DFT results

cubic Zr$_4$Rh$_4$Sb$_3$As (P$\bar{4}$3m) | HSE06 | mean atomic volume: 20 A^3/atom
tetragonal Co$_4$Pd$_5$ (I4/mmm) | SevenNet-0 (machine-learned potential) | isotropic shear modulus μ (Hill approximation): 54.54 GPa | isotropic Young's modulus in the Voigt–Reuss–Hill (VRH) scheme: 146.5 GPa | stiffness matrix element C11: 235.8 GPa | stiffness matrix element C12: 86.97 GPa | stiffness matrix element C13: 138.5 GPa | stiffness matrix element C33: 198.2 GPa
monoclinic Mn$_5$Fe (Cm), -0.8% biaxial strain in the (100) plane | r2SCAN+rVV10 | calculated E$_g$: 0.0 eV
ilmenite-type ZnTiO$_3$ | PBEsol | lattice parameter a: 5.068 angstrom | lattice constant c: 13.84 angstrom | crystallographic density D$_x$: 5.218 g cm⁻³ | mean nearest-neighbour distance: 1.902 angstrom [experiment: a = 5.078, c = 13.924 Å (single crystal, single-crystal X-ray diffraction), density 5.16 g/cm³]
Fe6In2N (Fm-3m) | r2SCAN (remark: doubtful) | mean atomic volume: 13 A^3/atom
trigonal HfSn$_2$SSe$_5$ (P3m1) | r2SCAN+rVV10 | electron effective mass: 0.40 m₀
monoclinic La$_3$Cu$_2$Ga$_4$ (C2/m) | r2SCAN+SOC (remark: doubtful: it includes the strain energy of another functional's geometry) | E$_f$: -0.6 eV per atom
trigonal HfSnPtTe$_6$ (P3m1) | HSE12s | calculated E$_g$: 0.0 eV
YCu2Sn2 (P4/nmm), +2% biaxial strain in the (001) plane, other dimensions held | r2SCAN+D3(BJ)-ATM | calculated E$_g$: 0.0 eV
Ti3NiTe6 (R-3) | PBEsol | E$_f$: -0.6 eV per atom
cubic Ag (Fm$\bar{3}$m), -0.75% biaxial strain in the (111) plane | r2SCAN | mean nearest-neighbour distance: 2.880 angstrom | d$_{min}$(Ag–first shell): 2.880 angstrom
cubic BiTe (Fm$\bar{3}$m), -0.75% biaxial strain in the (001) plane | WC | DOS within ~0.2 eV of E$_F$: 0.748 states/eV per atom | ⟨v$_F$⟩: 12.31 10⁵ m/s | E$_{strain}$: 1.939 meV per atom | mean in-plane stress σ$_∥$ (positive = tensile): -1.129 GPa
tetragonal Zr$_4$TiC$_4$ (I4/m) | r2SCAN | mean atomic volume: 14 A^3/atom
TaF3Br (C2/m) | r2SCAN+D3(BJ) | mean radius of the first coordination shell around the fluorine site: 1.985 angstrom
SrCaF4 (P4/mmm), -3% biaxial strain in the (001) plane | HSE06 | lattice parameter a: 3.862 angstrom | lattice constant c: 17.32 angstrom | crystallographic density D$_x$: 3.927 g cm⁻³ | mean nearest-neighbour distance: 2.402 angstrom | d$_{min}$(Sr–first shell): 2.456 angstrom | distance from Sr to its farthest first-shell neighbor: 2.458 angstrom
monoclinic C$_{14}$H$_{24}$Si$_2$ (C2/m), at 1.5 GPa | r2SCAN+D3(BJ) | mean atomic volume: 9 A^3/atom [experiment: C14H24Si2 (C2/m) at ambient pressure: volume 10.27 Å³/atom (173 K, diffraction)]
tetragonal YSc$_2$Pd$_3$ (P4/mmm), +0.8% biaxial strain in the (001) plane | r2SCAN | mean atomic volume: 19 A^3/atom
monoclinic Ni$_4$SiGe$_3$ (Pm) | LDA | calculated E$_g$: 0.0 eV
rhombohedral Co$_3$Ni$_2$Cu$_2$ (R3m), at 3 GPa | PBEsol | calculated E$_g$: 0.0 eV
Cu3Au-type Ni$_3$In, +3.6% shear strain between [110] and [001] | TPSS | magnetic moment per atom: 0.2 μB/atom
rhombohedral CoPd$_5$ (R32), -1% biaxial strain in the (0001) plane | r2SCAN | DOS within ~0.2 eV of E$_F$: 1.041 states/eV per atom | spin polarization around the Fermi energy: -60.73 % | maximum local spin moment: 2.369 Bohr magnetons | mean in-plane stress σ$_∥$ (positive = tensile): -3.324 GPa
hexagonal SrPtPb (P$\bar{6}$m2) | WC (remark: doubtful: it includes the strain energy of another functional's geometry) | E$_f$: -0.6 eV per atom
triclinic CaNbVO$_6$ (P$\bar{1}$), P-1 order with 33% unlike pairs | PBEsol (remark: doubtful: it relaxed to a cell whose proportions differ from the given one's by over 8%) | E$_f$: -2.8 eV per atom
monoclinic Ga$_4$N$_2$PSb (Cm) | vdW-DF-cx | DOS within ~0.2 eV of E$_F$: 0.140 states/eV per atom